Simulation summary

With r2SCAN+rVV10, we obtain for monoclinic C5H6N2S in C2/c, #15 a volume of 10.0 Å^3/atom. When it is measured, the volume is 10.63 Å³/atom (293 K, diffraction). With r2SCAN+U+rVV10, we obtain for cubic K4NaMn3Br12 in Im-3m, #229 a site-resolved magnetic moment (Mn) of 4.36 μB. With r2SCAN, we obtain for tetragonal LaAuAl6 in P4/mmm, #123 an unscreened intraband plasma energy of 3.49 eV, a minimum unscreened plasma energy over polarizations of 3.13 eV, a lowest plasmon excitation energy of 13.60 eV, a solar absorptance αs (opaque) of 39 %, a luminous transmittance of a 10 nm thick film of 18 % and a width of the hyperbolic frequency range of 0.00 eV. With HSE06, we obtain for PaRuP in P-6m2 a calculated energy band gap of 0.00 eV. With r2SCAN, we obtain for rhombohedral KVSe2 in R-3m, #166 an absolute value of the nuclear quadrupole coupling constant of vanadium of 9.09 MHz, a highest ν_NQR(V) of 1.95 MHz, a principal EFG component Vzz at the Se site of -0.97 ×10²¹ V/m² and an EFG asymmetry parameter η at the Se site of 0.00. With r2SCAN+rVV10, we obtain for monoclinic BiScS3 in P2_1/m, #11 a volume of 25.1 Å^3/atom. With r2SCAN+U, we obtain for hexagonal Ce3WO6Cl3 in P6_3/m, #176 a shortest W–O bond length of 1.93 Å, a shortest Ce–O bond length of 2.40 Å and a shortest Ce–Cl bond length of 2.98 Å. With r2SCAN+rVV10 shifted to the HSE06 gap, we obtain for tetragonal Ca4Bi2S in I4/mmm, #139 a calculated onset energy in excess of the band gap Eg of 0.23 eV, a direct absorption onset at α = 10 μm⁻¹ of 1.68 eV, a coefficient of direct absorption for 589 nm light of 23 per μm and a theoretical maximum power conversion efficiency of a 0.5 μm thick solar cell from direct absorption of 27.8 %. Calculations on monoclinic C7H8N2S in P2_1/c, #14 with r2SCAN+rVV10 yield an electron density-of-states effective mass of 5.0 m_0, a 300 K effective density of conduction-band states NC of 2.8e+20 cm⁻³, an energy separation to the next conduction band of 0.00 eV, an effective mass of holes of 16 m_0, a density of states effective mass of holes of 15 m_0 and an effective density of states in the valence band at 300 K of 1.5e+21 cm⁻³. Calculations on orthorhombic Y2ScRu3 in Cmmm, #65 with r2SCAN yield an Im ε_inter at ħω = 0.5 eV of 35, an Im ε_inter at ħω = 0.75 eV of 13, an Im ε_inter at ħω = 1 eV of 6.3, an Im ε_inter at ħω = 1.25 eV of 7.3, an Im ε_inter at ħω = 1.5 eV of 8.0 and an Im ε_inter at ħω = 2 eV of 11. Calculations on tetragonal V2RhAu in P4/mmm, #123 with r2SCAN yield a position of the reflectivity dip of 630 nm and a dip reflectance of 56 %. Calculations on C22H16CoN14S2 in P-1 with r2SCAN+rVV10 yield a CBM effective mass of 22.00 m_0. Calculations on orthorhombic Cs6AuH4 in Cmcm, #63 with r2SCAN+rVV10 yield a volume of 35.2 Å^3/atom. Calculations on triclinic C14H11IN2S in P-1, #2 with r2SCAN+rVV10 yield an E_hull of 249 meV/atom, an E_coh of 5.06 eV atom⁻¹, a D_calc of 1.90 g/cm³ and a formation energy per atom including spin-orbit coupling of 0.040 eV atom⁻¹. Calculations on monoclinic ScZrCo in Cm, #8 with r2SCAN (remark: metallic, and in good metals electrons carry most of the heat) yield a Pugh's ratio B/G of 2.12, a longitudinal acoustic velocity of 4.99 km/s, a speed of sound (transverse waves) of 2.69 km/s, an average sound speed v_avg of 3.00 km/s, a Debye temperature (ΘD) of 335 K and a minimum lattice contribution to the thermal conductivity of 0.81 W/m-K. Calculations on Ti2AlGe3 in Amm2 with r2SCAN yield an elastic shear modulus of 88.3 GPa, a Young's modulus of elasticity of 213 GPa, a Poisson's ratio σ of 0.20, a D_calc of 5.96 g/cm³, a bulk modulus B of 117 GPa and an elastic anisotropy index Aᵁ of 0.26. With r2SCAN, we obtain for hexagonal SrYSi4N7 in P6_3mc, #186 a shortest Si–N bond length of 1.70 Å, a shortest Y–N bond length of 2.30 Å and a shortest Sr–N bond length of 2.93 Å. With r2SCAN+rVV10, we obtain for trigonal RbInSnCl6 in P312, #149 a volume of 32.4 Å^3/atom. With r2SCAN+rVV10, we obtain for hexagonal LaPdBi in P6_3mc, #186 a shortest Pd–Bi bond length of 2.82 Å and a shortest La–Pd bond length of 3.11 Å. With r2SCAN, we obtain for the 193Ir Mössbauer effect in tetragonal Y5Co2Ir in I4/mcm, #140 an Ir Mössbauer shift δ (w.r.t. Ir metal) of 2.04 mm/s. With r2SCAN, we obtain for monoclinic Y6As3PSe2 in C2/m, #12 an unscreened intraband plasma energy of 4.14 eV, a minimum unscreened plasma energy over polarizations of 4.00 eV, a lowest plasmon excitation energy of 1.39 eV, a transparency bandwidth above the plasmon resonance of 0.35 eV, a solar absorptance αs (opaque) of 60 % and a luminous transmittance of a 10 nm thick film of 60 %. With r2SCAN, we obtain for tetragonal LaIr3Ga4 in P4/mmm, #123 a principal EFG component Vzz at the La site of 15.8 ×10²¹ V/m², an EFG asymmetry parameter η at the La site of 0.00, an absolute value of the nuclear quadrupole coupling constant of lanthanum of 78.5 MHz, a highest ν_NQR(La) of 16.8 MHz, a principal EFG component Vzz at the Ga site of -1.23 ×10²¹ V/m² and an EFG asymmetry parameter η at the Ga site of 0.54. Calculations on tetragonal Mg30NiMnO32 in P4/mmm, #123 with r2SCAN+U yield an absolute value of the nuclear quadrupole coupling constant of manganese of 0.405 MHz and a highest ν_NQR(Mn) of 0.122 MHz. With r2SCAN+rVV10, we obtain for cubic Cs2AgAsBr6 in Fm-3m, #225 an E(VB) − E(VB−1) of 0.77 eV.